{"formula": "SiH", "sg": "P-3m1", "xc": "r²SCAN+D3(BJ)", "lattice parameter a [Å]": 3.861, "crystallographic density D_x [g cm⁻³]": 1.514, "average nearest-neighbor distance [Å]": 1.488, "avg. interlayer spacing [Å]": 4.942, "measured": "a = 3.83, c = 5.4 Å (diffraction)"}
{"formula": "ordered Zr0.5Ti0.5Cu", "sg": "Cm", "case": "Co_Cu defect (site 1 of 3), 1 in 12", "xc": "DFT (PBEsol)", "lattice parameter a [Å]": 6.200, "b-axis length [Å]": 8.160, "length of lattice vector c [Å]": 4.950, "mean dopant–neighbour distance over the 10 closest atoms [Å]": 2.631, "atomic volume change ΔΩ/Ω_0 [%]": -0.471}
{"formula": "YIn2N3", "sg": "P-3m1", "xc": "DFT (PBEsol)", "lattice parameter a [Å]": 3.369, "length of lattice vector c [Å]": 8.010, "crystallographic density D_x [g cm⁻³]": 7.603, "average nearest-neighbor distance [Å]": 2.357, "mean interatomic distance between yttrium and its 6 nearest neighbouring atoms [Å]": 2.367}
{"formula": "Ga3N2P", "sg": "P63mc", "case": "C_N defect (site 1 of 2), 25% C", "xc": "DFT (PBEsol)", "lattice parameter a [Å]": 3.349, "length of lattice vector c [Å]": 17.38, "mean dopant–neighbour distance over the 4 closest atoms [Å]": 1.989, "atomic volume change ΔΩ/Ω_0 [%]": 0.568}
{"formula": "alpha-TiBr3", "case": "Mn_Ti defect, 25% Mn", "xc": "rev-vdW-DF2", "lattice parameter a [Å]": 6.419, "length of lattice vector c [Å]": 18.37, "mean dopant–neighbour distance over the 6 closest atoms [Å]": 2.624, "atomic volume change ΔΩ/Ω_0 [%]": 1.925}
{"formula": "ordered AlAs0.75Sb0.25", "sg": "Amm2", "case": "Ge_Sb defect, 16.7% Ge", "xc": "DFT (PBE)", "lattice parameter a [Å]": 4.089, "b-axis length [Å]": 8.283, "length of lattice vector c [Å]": 11.76, "mean dopant–neighbour distance over the 4 closest atoms [Å]": 2.472, "atomic volume change ΔΩ/Ω_0 [%]": -0.975}
{"formula": "Pt3IrSi4", "sg": "Pm", "xc": "DFT (r2SCAN)", "lattice parameter a [Å]": 5.512, "b-axis length [Å]": 3.595, "length of lattice vector c [Å]": 5.989, "conventional unit cell angle β [deg]": 90.37}
{"formula": "Ge3N4", "sg": "I-43d", "case": "Hf_Ge defect, 1 in 12", "xc": "DFT (PBEsol)", "lattice parameter a [Å]": 6.897, "mean dopant–neighbour distance over the 4 closest atoms [Å]": 2.026, "atomic volume change ΔΩ/Ω_0 [%]": 2.623}